DFT results

[SevenNet-l3i5 (machine-learned potential)] MnCoNiAl (P4mm), +0.75% shear strain between [110] and [001]: energy relative to the unstrained structure = 0.185 meV atom⁻¹, shear component of the stress tensor = 0.664 GPa
[revPBE] cubic Na2Cd3Te4 (P-43m), at 1.5 GPa: average volume per atom = 35 A^3/atom
[PET-OMat-S (machine-learned potential)] Rb2Au2I5Cl (Cm), -3% biaxial strain in the (100) plane: energy relative to the unstrained structure = 6.109 meV atom⁻¹, average in-plane stress (σ_xx + σ_yy)/2 (tensile > 0) = -0.837 GPa
[PET-MAD-S 1.6 (machine-learned potential)] trigonal ordered Sn0.375Si0.125Ge0.5 (P3m1), +2% uniaxial strain along [0001]: average volume per atom = 27 A^3/atom
[PBE] monoclinic ordered Ge0.75Si0.25O2 (P2/m), -1% biaxial strain in the (100) plane: average electron effective mass = 0.27 m_0
[PBEsol] ZnCuSi2 (Pmn21), on the lattice of CoCuSi2: avg. NN distance r_NN = 2.337 Å, mean distance between the zinc site and the 10 closest atoms = 2.508 Å
[LDA] monoclinic Li5CuCl6 (C2/m): theoretical density = 2.814 g/cm³, avg. NN distance r_NN = 2.469 Å, lattice constant a = 18.17 Å, lattice parameter b = 3.516 Å, c lattice constant = 6.082 Å, ∠(a, c) of the conventional cell = 109.2 deg
[PBEsol] orthorhombic ordered Ta0.5Nb1.5CN (Pmm2), +1% biaxial strain in the (001) plane: average volume per atom = 11 A^3/atom
[MACE-MPA-0 (machine-learned potential)] orthorhombic BiSbO2S2 (Cmmm): average volume per atom = 20 A^3/atom
[LDA] trigonal ordered NbS1.5Se0.5 (P3m1), at 1.5 GPa: average DOS within approximately ±0.2 eV of the Fermi level = 0.890 states/eV per atom
[MACE-MPA-0 (machine-learned potential)] trigonal NbTa2C2Si (P-3m1): VRH shear modulus G = 63.70 GPa, aggregate Young's modulus Y (VRH) = 170.9 GPa, stiffness matrix element C11 = 298.3 GPa, stiffness matrix element C12 = 121.0 GPa, stiffness matrix element C13 = 140.9 GPa, stiffness matrix element C33 = 222.7 GPa
[r2SCAN] monoclinic ordered Ta3.5Nb0.5CN (Pm), -3.6% biaxial strain in the (010) plane: lattice constant a = 4.723 Å, lattice parameter b = 3.187 Å, c lattice constant = 10.37 Å, theoretical density = 15.01 g/cm³, avg. NN distance r_NN = 2.107 Å, shortest C–X distance (X in the first shell) = 2.113 Å
[LDA] hexagonal ordered Si0.5Ge0.5 (P63/mmc): average DOS within approximately ±0.2 eV of the Fermi level = 0.348 states/eV per atom, average Fermi velocity = 11.69 10⁵ m/s
[PBEsol] LaFeO3 (Pm-3m), on the lattice of SrFeO3: average DOS within approximately ±0.2 eV of the Fermi level = 0.484 states/eV per atom, spin polarization around the Fermi energy = -64.69 %, largest local magnetic moment (spin contribution) = 2.363 μB [experiment: unstrained LaFeO3 (Pnma): ordered moment = 4.6 μB (for Fe)]
[PET-OMat-S (machine-learned potential)] trigonal ordered Cs0.5Li0.5Te0.25Se0.75 (P3m1), at 0.5 GPa: average volume per atom = 35 A^3/atom
[PBEsol] AlF3 (Pm-3m), +1.5% uniaxial strain along [001]: average volume per atom = 12 A^3/atom [experiment: unstrained AlF3 (R-3c): volume = 10.92 Å³/atom (diffraction)]